Calculated properties

| formula | symmetry | case | measured | theory | remark | result |
|---|---|---|---|---|---|---|
| WFe2Ni5 | I4/mmm | - | - | DFT (PBEsol) | - | E$_f$ 0.01 eV per atom |
| AgPS$_3$ | Immm, no. 71 | - | - | hybrid DFT (HSE06) | - | E$_f$ -0.10 eV per atom |
| Sc2Cu2Al | P4/mbm | on the lattice of Sc2Cu2In | - | DFT (r2SCAN) | doubtful | near-Fermi-level density of states (DOS, window half-width ≈ 0.2 eV) 0.716 states/eV per atom |
| Mg5Ni6Al | Immm | - | - | r²SCAN+rVV10 | - | near-Fermi-level density of states (DOS, window half-width ≈ 0.4 eV) 0.500 states/eV per atom |
| AgScSe$_2$ | P$\bar{4}$2$_1$m, no. 113 | - | - | hybrid DFT (HSE06) | - | computed minimum direct band gap 1.481 eV |
| GeSiSn | P$\bar{3}$m1, no. 164 | - | - | hybrid DFT (HSE06) | - | near-Fermi-level density of states (DOS, window half-width ≈ 0.2 eV) 0.116 states/eV per atom |
| Pt$_3$Ru$_4$ | I4/mmm, no. 139 | - | - | DFT (r2SCAN) | - | volume 14.3 Å³ per atom |
| silica | P2$_1$/c, no. 14 | -0.75% biaxial strain in the (100) plane | unstrained SiO2 (P42/mnm): optical gap 8.75 eV (single crystal, 290 K, optical absorption threshold) | DFT (r2SCAN) | - | computed minimum direct band gap 6.411 eV |